Computed values

When BaGa₃Ge (I4mm) is calculated with DFT-r2SCAN, the density is 6.146 g/cm³, the mean nearest-neighbour distance is 2.790 Å, the a-axis lattice constant is 4.697 Å, the lattice parameter c is 10.27 Å and the avg. distance from Ge to its 5 NNs is 2.672 Å.
When Ir₂Co₂SiGe (P4mm) (1:1 superlattice) is calculated with DFT-r2SCAN, the formation energy per atom is -0.2 eV per atom.
When NaPoSeS (I-4m2) (1:1 superlattice) is calculated with DFT-PBEsol, the formation energy per atom is -0.5 eV per atom.
We ran DFT-HSE06 on ordered Mg₀.₅Zn₀.₅O (P3m1) (2:2 superlattice) and found that its modulus of rigidity (Hill average) is 49.53 GPa, its polycrystalline Young's modulus (Hill) is 132.4 GPa, its νH is 0.336, its polycrystalline longitudinal sound velocity is 6.870 km s⁻¹, its polycrystalline shear wave velocity is 3.413 km s⁻¹ and its Debye temperature derived from elastic moduli is 499.7 K.
We ran v2-sregTM on WCo₄Cu (F-43m) and found that its density of states N(E) averaged over approximately EF ± 0.4 eV is 1.222 states/eV per atom.
When NbSiC₂ (Pmc2₁) is calculated with DFT-HSE06 (remark: doubtful: it includes the strain energy of another functional's geometry), the formation energy per atom is 0.1 eV per atom.
We ran PET-OMat-S (machine-learned potential) on Ta₂Nb₂C₃ (R-3m) (2:2 superlattice) and found that its compression modulus is 257 GPa.
When a 2D sheet of Ni₃GaTe₂ is calculated with HISS, the theoretical energy gap is 0.0 eV.
When Ba₃GeO (Pm-3m) is calculated with LAK (remark: doubtful: it includes the strain energy of another functional's geometry), the formation energy per atom is -1.4 eV per atom.
We ran SevenNet-0 (machine-learned potential) on TiIr₅ (Cmmm) and found that its formation energy per atom is -0.5 eV per atom.
In the lab, Pt3Pb (Pm-3m) shows a volume of 16.71 Å³/atom (diffraction). When Cu3Au-type Pt₃Pb is calculated with DFT-PBEsol, the mean atomic volume is 17 Å³ per atom.
We ran PET-OMat-S (machine-learned potential) on Mn₂Fe₄SiGe (P4/mmm) (2:2 superlattice) and found that its formation energy per atom is -0.2 eV per atom.
We ran r2SCAN-L on SnAu (P6/mmm) (2:2 superlattice) and found that its density of states N(E) averaged over approximately EF ± 0.4 eV is 0.495 states/eV per atom.
We ran PBEsol+DMFT on Au6CuPdIn2 (P3m1) (1 + 1 superlattice) and found that its largest screened d-shell local moment in the paramagnetic phase is 0.019 Bohr magnetons, its max. instantaneous d moment is 0.627 Bohr magnetons and its quasiparticle mass enhancement is 1.006.
We ran MACE-MPA-0 (machine-learned potential) on Ti₂CuAl₃ (P-6m2) and found that its Debye temperature derived from elastic moduli is 561.4 K.
Measurements on SrCaPb (Pnma) find a = 8.509, b = 5.189, c = 9.74 Å (single crystal, single-crystal X-ray diffraction, on the paper's own axes). When SrCaPb (Pnma) is calculated with DFT-r2SCAN, the a-axis lattice constant is 8.517 Å, the b-axis length is 5.216 Å, the lattice parameter c is 9.669 Å, the density is 5.179 g/cm³, the mean nearest-neighbour distance is 3.309 Å and the avg. distance from Ca to its 4 NNs is 3.245 Å.